First-principles data

Q: What does DFT (PBEsol) give for hcp zirconium?
A: The mean atomic volume is 22 Å³/atom.
Experimentally, it has a volume of 23.28 Å³/atom (diffraction).

Task: estimate the DFT (PBEsol) result for monoclinic PtPdGe2 (P2_1/m, no. 11).
Answer: enthalpy of formation -0.5 eV/atom

Q: What does DFT (PBE) give for MoGeSi (I4mm)?
A: The density of states at the Fermi energy is 0.112 states/eV per atom.

Q: What does DFT (PBEsol) give for AgAlO2 (P3m1)?
A: The density is 5.633 g/cc, the average nearest-neighbor distance is 1.872 angstrom, the unit cell dimension a is 3.040 angstrom, the c is 6.146 angstrom and the average of the 4 shortest interatomic distances from the Ag site is 2.305 angstrom.

Task: estimate the revPBE result for orthorhombic Au3PdCu4Sn4 (Amm2, no. 38).
Answer: calculated bandgap 0.0 eV

Q: What does DFT (PBE) give for orthorhombic RuMo3Si8 (Cmmm, no. 65) (at the lattice parameters of RuCo3Si8)?
A: The electronic DOS in a window of about ±0.4 eV centered on the Fermi energy is 0.555 states/eV per atom.

Task: estimate the r2SCAN meta-GGA result for monoclinic VNbO4 (P2_1, no. 4).
Answer: net spin moment 0.3 μB per atom

Task: estimate the WC result for TiWN2 (R-3m).
Answer: electronic DOS in a window of about ±0.2 eV centered on the Fermi energy 0.538 states/eV per atom and average electron speed at the Fermi level 5.895 10⁵ m/s